Calculated properties

MnAlSiO5 (Pnma, No. 62) / r²SCAN+U / volume per atom: 11 A^3/atom
SNAS (Sr3Al3NbSi2O14) / hybrid DFT (HSE06) / volume per atom: 13 A^3/atom
Fe8Ni (I4/mmm, No. 139) / DFT-PBEsol / volume per atom: 11 A^3/atom
BaAg3Cd2 (P6/mmm, No. 191) / DFT (r2SCAN) / volume per atom: 24 A^3/atom
Ba2Ga6O11 (Pnnm, No. 58) / DFT (r2SCAN) / volume per atom: 14 A^3/atom
Ba15FeP48 (P1, No. 1) / r²SCAN+rVV10 / volume per atom: 25 A^3/atom
Hf2TiN (Immm) / DFT-PBEsol / volume per atom: 16 A^3/atom
PbMgI4 (P2/m, No. 10) / r²SCAN+rVV10 / volume per atom: 38 A^3/atom
TbPt2Be2 (P4/nmm, No. 129) / DFT (r2SCAN) / volume per atom: 15 A^3/atom
Ra2HoSbO6 (Fm-3m, No. 225) / DFT (r2SCAN) / volume per atom: 15 A^3/atom
Cs6Ge2O7 (P2_1/c, No. 14) / DFT (r2SCAN) / volume per atom: 23 A^3/atom
Sr2Au17 (R-3m, No. 166) / r²SCAN+rVV10 / volume per atom: 20 A^3/atom
Ga7AlAs8 (F-43m, No. 216) / HSE06+D3 / volume per atom: 22 A^3/atom
Ti6Ni16Si7 G-phase / DFT (r2SCAN) / volume per atom: 12 A^3/atom
Ba3AlSb3 (Cmce, No. 64) / r²SCAN+rVV10 / volume per atom: 38 A^3/atom
Ba7Zn8W(CO3)8F16 (P1, No. 1) / DFT (r2SCAN) / volume per atom: 13 A^3/atom
La2IrGe (P2_1/m, No. 11) / DFT (r2SCAN) / volume per atom: 26 A^3/atom
SrLa2Te4 (I-42d) / r²SCAN+rVV10 / volume per atom: 33 A^3/atom
orthorhombic ZnAs / DFT (r2SCAN) / volume per atom: 19 A^3/atom; vs experiment: volume 19.49 Å³/atom (300 K, diffraction)
Nb5W3 (P4/mmm, No. 123) / DFT (r2SCAN) / volume per atom: 17 A^3/atom
Sr8Pa3RuF44 (P1, No. 1) / DFT (r2SCAN) / volume per atom: 16 A^3/atom
Cs2Ti5O11 (C2/m, No. 12) / r²SCAN+U / volume per atom: 16 A^3/atom
SrWN3 (C2/m, No. 12) / DFT (r2SCAN) / volume per atom: 15 A^3/atom
ZnGa2GeN4 (I-42m, No. 121) / DFT (r2SCAN) / volume per atom: 11 A^3/atom